r2SCAN gives L12 MnPt3 [Pm-3m] a volume of 15 Å³/atom. Experimentally, it has a volume of 14.80 Å³/atom (diffraction).